First-principles data

We ran r2SCAN+rVV10 on marcasite-type ruthenium diarsenide (space group Pnnm) and found that its minimum optical phonon frequency at q = 0 is 136 cm⁻¹ and its highest Γ-point phonon frequency including LO–TO splitting is 316 cm⁻¹.

We ran r2SCAN meta-GGA on rhombohedral Dy₃CrO₆ (space group R3̄) and found that its minimum optical phonon frequency at q = 0 is 93 cm⁻¹.

When alpha-lanthanum sesquisulfide is calculated with r2SCAN+rVV10, the minimum optical phonon frequency at q = 0 is 50 cm⁻¹ and the highest Γ-point phonon frequency including LO–TO splitting is 318 cm⁻¹.

We ran r2SCAN meta-GGA on MnP-type NiSi (space group Pnma) and found that its minimum optical phonon frequency at q = 0 is 159 cm⁻¹ and its frequency of the highest optical mode at q = 0 neglecting LO–TO splitting is 414 cm⁻¹. When NiSi (Pnma) is measured, the highest zone-centre phonon is 398 cm⁻¹ (film, Raman scattering at room temperature).

When trigonal NiAsO₃ (space group P3̄1m) is calculated with r2SCAN+U, the minimum optical phonon frequency at q = 0 is 153 cm⁻¹.

When tetragonal lithium vanadyl silicate (space group P4/nmm) is calculated with r2SCAN meta-GGA, the minimum optical phonon frequency at q = 0 is 107 cm⁻¹ and the frequency of the highest optical mode at q = 0 neglecting LO–TO splitting is 1004 cm⁻¹.

We ran r2SCAN meta-GGA on orthorhombic CaCrO₃ (space group Pnma) and found that its minimum optical phonon frequency at q = 0 is 81 cm⁻¹.

We ran lattice dynamics at Γ (perturbation theory in HSE06+D3, with r2SCAN's k-mesh correction) on orthorhombic InAsO₃ (space group Pnma) and found that its minimum optical phonon frequency at q = 0 is 88 cm⁻¹ and its frequency of the highest optical mode at q = 0 neglecting LO–TO splitting is 738 cm⁻¹.

When orthorhombic La₂HfSe₅ (space group Pnma) is calculated with r2SCAN+rVV10, the minimum optical phonon frequency at q = 0 is 43 cm⁻¹ and the highest Γ-point phonon frequency including LO–TO splitting is 226 cm⁻¹.

We ran r2SCAN+U on spinel nickel germanate and found that its minimum optical phonon frequency at q = 0 is 168 cm⁻¹.

We ran r2SCAN+rVV10 on monoclinic Ge₂AsTe₆ (space group C2/c) and found that its minimum optical phonon frequency at q = 0 is 36 cm⁻¹ and its frequency of the highest optical mode at q = 0 neglecting LO–TO splitting is 178 cm⁻¹.

We ran r2SCAN meta-GGA on hexagonal Nb₃₆PtGa₁₇C₁₈ (space group P6̄m2) and found that its minimum optical phonon frequency at q = 0 is -27 cm⁻¹ and its frequency of the highest optical mode at q = 0 neglecting LO–TO splitting is 640 cm⁻¹.

We ran r2SCAN+rVV10 on α-tin monoselenide and found that its minimum optical phonon frequency at q = 0 is 35 cm⁻¹ and its highest Γ-point phonon frequency including LO–TO splitting is 193 cm⁻¹.

When wolframite-type manganese molybdate is calculated with r2SCAN+U, the minimum optical phonon frequency at q = 0 is 99 cm⁻¹.

We ran r2SCAN+rVV10 on Zn4Te3Se (space group P-43m) and found that its minimum optical phonon frequency at q = 0 is 58 cm⁻¹ and its highest Γ-point phonon frequency including LO–TO splitting is 218 cm⁻¹.

When monoclinic Be₁₅FeO₁₆ (space group Cm) is calculated with r2SCAN meta-GGA, the minimum optical phonon frequency at q = 0 is 138 cm⁻¹.